First-principles data

omega-titanium | vdW-DF-cx | average volume per atom: 17 Å3/atom [observed: Ti (P63/mmc): volume = 17.66 Å³/atom (diffraction)]
Pb2CdI6 [P-31m] | CHGNet 0.3.0+D3(BJ) (machine-learned potential) | average volume per atom: 40 Å3/atom
WMoCrC3 [P-6] | HSE | average volume per atom: 10 Å3/atom
zircon-type lutetium phosphate, at 6 GPa | GGA-PBEsol | average volume per atom: 11 Å3/atom [observed: LuPO4 (I41/amd) at ambient pressure: volume = 11.45 Å³/atom (diffraction)]
ordered Mg0.2Hg0.8S0.2Te0.8 [I-4m2], +0.75% biaxial strain in the (001) plane | N12 | average volume per atom: 33 Å3/atom
AuPd2 [Immm] | GGA-PBEsol | average volume per atom: 15 Å3/atom
BaAgZn6 [P4/mmm] | GGA-PBEsol | average volume per atom: 20 Å3/atom
ordered In0.4Ga0.2Al0.4Sb [R3m] | GGA-PBEsol | average volume per atom: 31 Å3/atom
Hf3InN [Pmmm] | WC | average volume per atom: 18 Å3/atom
SrGaN [P4/nmm] | r2SCAN+D3(BJ) | average volume per atom: 18 Å3/atom
NbSe2IBr [P-1] | HSE06+D3(BJ) | average volume per atom: 26 Å3/atom
La2AuAg3 [Pmm2], at 4 GPa | BLYP | average volume per atom: 25 Å3/atom